Calculated properties

Calculations on VNbO4 (space group Cmmm, No. 65) with DFT (PBEsol) yield a unit-cell edge length a of 6.571 Å, a cell length b of 6.665 Å, a unit cell dimension c of 2.951 Å, a ρ of 5.342 g/cm3, a mean nearest-neighbor separation of 1.970 Å and a shortest V nearest-neighbour distance of 1.960 Å. Calculations on In2AlP3 (space group P3m1, No. 156) (+2% equibiaxial strain in (11-20)) with DFT (PBE) yield a unit-cell edge length a of 4.153 Å, a unit cell dimension c of 10.27 Å, a ρ of 3.846 g/cm3, a mean nearest-neighbor separation of 2.492 Å, a shortest In nearest-neighbour distance of 2.557 Å and a longest center-to-vertex distance in the In coordination polyhedron of 2.625 Å. With DFT (PBE), we obtain for ScIn2GaO6 (space group P-6m2, No. 187) (6 GPa) a unit-cell edge length a of 3.392 Å, a unit cell dimension c of 12.24 Å, a ρ of 5.994 g/cm3, a mean nearest-neighbor separation of 2.034 Å, a shortest In nearest-neighbour distance of 2.205 Å and a longest center-to-vertex distance in the In coordination polyhedron of 2.223 Å. With DFT (PBE), we obtain for Ba2LaIrO6 (space group R-3, No. 148) (-2.4% equibiaxial strain in (0001)) a unit-cell edge length a of 5.987 Å, a unit cell dimension c of 15.41 Å, a ρ of 7.309 g/cm3, a mean nearest-neighbor separation of 2.185 Å, a shortest O nearest-neighbour distance of 1.978 Å and a longest center-to-vertex distance in the O coordination polyhedron of 1.978 Å. Calculations on SnGe2SiO8 (space group C2/m) (-3% biaxial strain in the (001) plane) with DFT-LDA yield a unit-cell edge length a of 8.438 Å, a cell length b of 5.649 Å, a unit cell dimension c of 4.583 Å, a ρ of 6.387 g/cm3, a mean nearest-neighbor separation of 1.809 Å and a shortest Sn nearest-neighbour distance of 1.992 Å. With DFT (PBEsol), we obtain for NbReGe2Si2 (space group Cm) (-0.5% biaxial strain in the (001) plane) a unit-cell edge length a of 8.675 Å, a cell length b of 3.236 Å, a unit cell dimension c of 6.573 Å, a ρ of 9.323 g/cm3, a mean nearest-neighbor separation of 2.633 Å and a shortest Ge nearest-neighbour distance of 2.638 Å. With DFT (PBEsol), we obtain for pyrargyrite silver thioantimonite (space group R3c, No. 161) (-1.6% equibiaxial strain in (0001)) a unit-cell edge length a of 10.47 Å, a unit cell dimension c of 9.370 Å, a ρ of 6.069 g/cm3, a mean nearest-neighbor separation of 2.414 Å, a shortest Sb nearest-neighbour distance of 2.503 Å and a longest center-to-vertex distance in the Sb coordination polyhedron of 2.503 Å. Experiment gives unstrained Ag3SbS3 (pyrargyrite, R3c) a = 11.052, c = 8.718 Å (299 K, X-ray diffraction) and a density of 5.83 g/cm³ (single crystal). With r2SCAN meta-GGA, we obtain for YAgGe (space group P-62m, No. 189) a unit-cell edge length a of 7.139 Å, a unit cell dimension c of 4.209 Å, a ρ of 7.226 g/cm3, a mean nearest-neighbor separation of 2.807 Å, a shortest Ge nearest-neighbour distance of 2.724 Å and a longest center-to-vertex distance in the Ge coordination polyhedron of 3.007 Å. With DFT (PBE), we obtain for VNi2 (space group I4/mmm, No. 139) a unit-cell edge length a of 3.015 Å, a unit cell dimension c of 7.689 Å, a ρ of 7.999 g/cm3 and a mean nearest-neighbor separation of 2.475 Å. Calculations on La3Ni8Sn4 (space group P6_3mc, No. 186) with DFT (PBE) yield a unit-cell edge length a of 9.044 Å and a unit cell dimension c of 7.692 Å. Calculations on Fe2Ni (space group Fm-3m) with DFT (PBEsol) yield a unit-cell edge length a of 5.395 Å, a ρ of 7.208 g/cm3 and a mean nearest-neighbor separation of 2.336 Å. Calculations on CoB (space group Pnma) (-2.4% uniaxial strain along [100]) with DFT (PBEsol) yield a unit-cell edge length a of 4.973 Å, a cell length b of 3.080 Å, a unit cell dimension c of 3.917 Å, a ρ of 7.722 g/cm3, a mean nearest-neighbor separation of 1.954 Å and a shortest B nearest-neighbour distance of 1.862 Å. In experiments on CoB (Pnma), a = 5.247, b = 3.045, c = 3.954 Å (Guinier powder XRD, on the paper's own axes). In experiments on unstrained CoB (Pnma), the density is 7.25 g/cm³ (291 K). Calculations on ordered Mg0.375Cd0.125Zn0.5O (space group Pm, No. 6) (+3% equibiaxial strain in (001)) with DFT (PBE) yield a unit-cell edge length a of 5.946 Å, a cell length b of 3.434 Å, a unit cell dimension c of 10.29 Å, a ρ of 4.540 g/cm3, a mean nearest-neighbor separation of 2.020 Å and a shortest Mg nearest-neighbour distance of 1.950 Å. Calculations on HfZr6CN6 (space group Cm) (+0.75% biaxial strain in the (100) plane) with DFT-LDA yield a unit-cell edge length a of 10.11 Å, a cell length b of 4.567 Å, a unit cell dimension c of 7.234 Å, a ρ of 8.250 g/cm3, a mean nearest-neighbor separation of 2.253 Å and a shortest Hf nearest-neighbour distance of 2.225 Å. Calculations on Fe8CuNi3 (space group P-3m1, No. 164) (4 GPa) with DFT (PBEsol) yield a unit-cell edge length a of 2.470 Å, a unit cell dimension c of 24.78 Å, a ρ of 8.707 g/cm3, a mean nearest-neighbor separation of 2.470 Å, a shortest Ni nearest-neighbour distance of 2.470 Å and a longest center-to-vertex distance in the Ni coordination polyhedron of 2.475 Å. With DFT (PBE), we obtain for karrooite (MgTi2O5) (space group Cmcm) a unit-cell edge length a of 3.755 Å, a cell length b of 9.814 Å, a unit cell dimension c of 10.12 Å, a ρ of 3.565 g/cm3 and a mean nearest-neighbor separation of 1.900 Å. In the lab, MgTi2O5 (Cmcm) shows a = 3.745, b = 9.728, c = 9.99 Å (diffraction, on the paper's own axes) and a density of 3.58 g/cm³. Calculations on ordered InP0.25As0.5Sb0.25 (space group R3m, No. 160) (+1% equibiaxial strain in (0001)) with DFT (PBEsol) yield a unit-cell edge length a of 4.387 Å, a unit cell dimension c of 42.41 Å, a ρ of 5.369 g/cm3, a mean nearest-neighbor separation of 2.634 Å, a shortest In nearest-neighbour distance of 2.558 Å and a longest center-to-vertex distance in the In coordination polyhedron of 2.817 Å. With DFT (PBEsol), we obtain for IGZO (InGaZnO4) (space group R3m, No. 160) (uniaxial strain ∥ [0001]: +3%) a unit-cell edge length a of 3.288 Å, a unit cell dimension c of 26.57 Å, a ρ of 6.285 g/cm3, a mean nearest-neighbor separation of 1.998 Å, a shortest In nearest-neighbour distance of 2.198 Å and a longest center-to-vertex distance in the In coordination polyhedron of 2.199 Å. Measurements on InGaZnO4 (amorphous) find a density of 5.9 g/cm³ (film, X-ray reflectivity). With DFT (PBE), we obtain for a sheet of SbBiSeTe2 a unit-cell edge length a of 4.286 Å, a mean nearest-neighbor separation of 3.037 Å and a thickness between the outermost atoms of 7.192 Å. With DFT (PBEsol), we obtain for TaNbO5 (space group Pm, No. 6) (+0.8% equibiaxial strain in (001)) a unit-cell edge length a of 3.869 Å, a cell length b of 3.884 Å, a unit cell dimension c of 6.754 Å, a ρ of 6.038 g/cm3, a mean nearest-neighbor separation of 1.933 Å and a shortest Nb nearest-neighbour distance of 1.871 Å. With DFT (PBE), we obtain for cubic perovskite yttrium orthoaluminate a unit-cell edge length a of 3.717 Å, a ρ of 5.298 g/cm3 and a mean nearest-neighbor separation of 2.013 Å. Experiment gives YAlO3 (perovskite, Pnma) a density of 5.35 g/cm³ (from unit-cell volume). Calculations on GeSi2C3 (space group C2/m, No. 12) with DFT (PBEsol) yield a unit-cell edge length a of 17.94 Å, a cell length b of 2.730 Å, a unit cell dimension c of 5.793 Å, a ρ of 4.032 g/cm3, a mean nearest-neighbor separation of 1.753 Å and an angle between the a and c axes of the conventional cell of 106.9 °. With DFT (PBEsol), we obtain for ordered Ta0.25Nb0.75As0.5P0.5 (space group Cm, No. 8) (-1% equibiaxial strain in (001)) a unit-cell edge length a of 11.81 Å, a cell length b of 3.331 Å, a unit cell dimension c of 6.837 Å, a ρ of 8.635 g/cm3, a mean nearest-neighbor separation of 2.527 Å and a shortest P nearest-neighbour distance of 2.498 Å. Calculations on ordered PbSn2S1.5Se1.5 (space group Pm, No. 6) (uniaxial strain ∥ [001]: -1.5%) with DFT (PBE) yield a unit-cell edge length a of 7.384 Å, a cell length b of 4.255 Å, a unit cell dimension c of 10.35 Å, a ρ of 6.242 g/cm3, a mean nearest-neighbor separation of 2.894 Å and a shortest S nearest-neighbour distance of 2.834 Å.